First-principles data

formula  space group  system  method  remark  result  measured
SiC  P-6m2  -1% uniaxial strain along [1-100]  r2SCAN+rVV10  without LO-TO splitting  ω_max(Γ) 1039 1/cm  unstrained SiC (3C (zinc blende), F-43m): highest zone-centre phonon 797.5 cm⁻¹ (292 K, FTIR reflectance)
ordered W0.5Mo0.5Co3  #187  -1% [0001] uniaxial strain  EAM (force field)  -  ΔE vs. the undeformed cell 1.060 meV per atom; applied uniaxial stress (σ > 0 for tension) -2.802 GPa  -
MgZnO2  P3m1  -  DFT (PBEsol)  -  electron effective mass 0.25 mₑ  -
Y4AlN5  #166  -  optB88-vdW  -  electron effective mass 0.22 mₑ  -
TaVO4  Cmmm  -0.8% biaxial strain in the (001) plane  MACE-MPA-0 (machine-learned potential)  -  ΔE vs. the undeformed cell 1.291 meV per atom; average in-plane stress (σ_xx + σ_yy)/2 (tensile > 0) -2.276 GPa  -
tetragonal BaTiO3  #99  -  MACE-MPA-0 (machine-learned potential)  -  formation energy per atom -3.23 eV/atom  formation enthalpy -1659.8 kJ/mol, or -3.4405 eV/atom (298 K)
HfTaC2  #8  -  r2SCAN meta-GGA  -  Ta-site bond length averaged over the 6 nearest neighbours 2.260 Å  -
Cs2V4O9  P42/m  -  PBE+U  -  magnetic moment per atom 0.27 μB per atom  -